Calculations on Pb3Sb2Se5Br2 in P-3m1 with r2SCAN yield an electron effective mass of 0.23 mₑ.
With LDA, we obtain for NaCl-type zirconium monosulfide an absorption length at 30.4 nm (TDDFT) of 10.2 nm, an absorption length at 58.4 nm (TDDFT) of 12.2 nm, a TD-DFT reflectivity R at λ = 30.4 nm of 2.55 %, a TD-DFT reflectivity R at λ = 58.4 nm of 21.7 % and a ratio of the absorption depth at 30.4 nm to that at 58.4 nm of 0.80.
When SrSnO3 (perovskite, Pnma) is measured, the density is 6.434 g/cm³ (from unit-cell volume). Calculations on strontium stannate (SrSnO3) in Imma with r2SCAN yield a calculated density of 6.37 g/cm^3, a decomposition energy (negative if stable) of -36 meV atom⁻¹ and an E_coh of 5.19 eV/atom.
Calculations on defect chalcopyrite ZnGa2Te4 in I-4 with the Wannier-Mott model (on r2SCAN's masses and permittivity) yield a Wannier-Mott exciton radius of 45.8 angstrom and an exciton binding energy in the hydrogenic Wannier model of 0.018 eV.
Calculations on LaCuSn in P63/mmc with r2SCAN yield a calculated density of 7.06 g/cm^3, a decomposition energy (negative if stable) of -50 meV atom⁻¹, an E_coh of 4.36 eV/atom and a DOS(EF) of 0.17 per eV per atom.
As measured, LiBO2 (P21/c) has an optical gap of 7.56 eV (vacuum-UV transmission cutoff). With PBE0, we obtain for α-lithium metaborate a bandgap calculated with the PBE0 hybrid functional of 8.21 eV.
Calculations on lanthanum iodide (LaI3) in Cmcm with r2SCAN yield an electron effective mass of 1.11 mₑ.
With HSE06, we obtain for AuTe2Cl in Cmcm a calculated Eg^dir of 0.80 eV.
With r2SCAN, we obtain for InSn2F5 in P-1 a calculated density of 4.64 g/cm^3 and an E_coh of 3.91 eV/atom.
Calculations on phosphorus oxynitride (PON) in P2_12_12_1 with HSE06 yield a calculated VBM–CBM gap of 6.03 eV.
With optB86b-vdW, we obtain for CaPbBr4 in Fdd2 a ΔEf of -1.49 eV/atom.
Calculations on LiTiPd2 in Fm-3m (wavelength: 633, thickness: 10) with PBEsol, for the best-conducting or the mean polarisation (remark: above a zero of ε1 at 1.49 eV that is too damped to count) yield a lowest plasmon excitation energy (polarization-averaged or polarized along the best-conducting direction) of 9.27 eV.
Calculations on ordered Na3Hg0.5Cd0.5 in Fm-3m with r2SCAN yield a ΔEf of -0.07 eV/atom.
Calculations on ordered Sr1.5Ca0.5TlN in Amm2 with r2SCAN yield a solar absorptance of a flat surface of 52 %, a Q_LSP (−ε′/ε″) at 633 nm of 0.00, a reflectivity at 633 nm of 45 % and a daylight transmittance at a film thickness of 10 nm of 46 %.
With G0W0 from r2SCAN (with r2SCAN's spin-orbit coupling added), we obtain for LiLaS2 in R-3m a calculated minimum direct band gap (G0W0+SOC) of 4.05 eV and a calculated G0W0+SOC direct–fundamental gap difference of 0.71 eV.
With r2SCAN, we obtain for SrGa2Ge2O8 in P21/c an electron effective mass of 0.42 mₑ.